| Crystal | Space group | System | Method | Remark | Result | observed |
|---|---|---|---|---|---|---|
| HfTi2Se6 | P-31m | P-31m order with 33% unlike pairs | DFT-LDA | - | electronic density of states near the Fermi level (within about 0.4 eV) 0.362 states/eV per atom | - |
| TiCr2AlC2 | P6_3/mmc | uniaxial strain ∥ [0001]: +1% | HISS | - | electronic density of states near the Fermi level (within about 0.4 eV) 0.180 states/eV per atom; spin polarization near EF -20.18 %; highest spin moment of any atom 2.338 μ_B | - |
| Pd3Ni3GeSi5 | P4mm | uniaxial strain ∥ [110]: -3.6%, transverse dimensions constant | r2SCAN meta-GGA | - | electronic density of states near the Fermi level (within about 0.4 eV) 0.276 states/eV per atom; E(ε) − E(0) 16.91 meV atom⁻¹; σ_uniaxial (tensile > 0) -11.99 GPa | - |
| 4Hc-TaSe2 | P6_3mc | (0001) biaxial strain, ε∥ = +1%, ε⊥ = 0 | r2SCAN+D3(BJ) | - | electronic density of states near the Fermi level (within about 0.4 eV) 0.646 states/eV per atom; E(ε) − E(0) 3.051 meV atom⁻¹; mean in-plane stress σ∥ (positive = tensile) 2.188 GPa | - |
| WV2O6 | P42/mnm | +1.5% uniaxial strain along [100], other dimensions held | DFT (PBEsol) | - | electronic density of states near the Fermi level (within about 0.4 eV) 0.564 states/eV per atom; spin polarization near EF 47.11 %; highest spin moment of any atom 1.291 μ_B; E(ε) − E(0) 2.266 meV atom⁻¹; σ_uniaxial (tensile > 0) 4.739 GPa | unstrained WV2O6 (P42/mnm): ordered moment = 0.9 μB (for V, neutron powder diffraction) |
| SrCoF4 | Cmcm | - | DFT (PBEsol) | - | electronic density of states near the Fermi level (within about 0.4 eV) 0.539 states/eV per atom; spin polarization near EF -99.58 %; highest spin moment of any atom 2.516 μ_B | - |
| Hf3TiSe5Te3 | P3m1 | - | TASK | - | electronic density of states near the Fermi level (within about 0.4 eV) 0.220 states/eV per atom | - |
| Hf3NbO8 | Cmmm | -1% uniaxial strain along [001] | r2SCAN+D3(BJ)-ATM | doubtful: a missing or small moment may come from starting with too little spin, or none | electronic density of states near the Fermi level (within about 0.4 eV) 0.410 states/eV per atom | - |
| Sr2YO3 | P-3m1 | P3m1 order with 17% unlike pairs | HSE06 hybrid DFT | - | electronic density of states near the Fermi level (within about 0.4 eV) 0.167 states/eV per atom | - |
| Ta2CoAl3 | P6_3/mmc | - | r2SCAN meta-GGA | - | electronic density of states near the Fermi level (within about 0.4 eV) 0.659 states/eV per atom | - |
| AlCrRh4Ga2 | P4/mmm | at p = 3 GPa | r2SCAN meta-GGA | - | electronic density of states near the Fermi level (within about 0.4 eV) 0.449 states/eV per atom; highest spin moment of any atom 3.090 μ_B | - |
| AuAg2Sn3 | P6_3/mmc | - | MS2 | - | electronic density of states near the Fermi level (within about 0.4 eV) 0.355 states/eV per atom | - |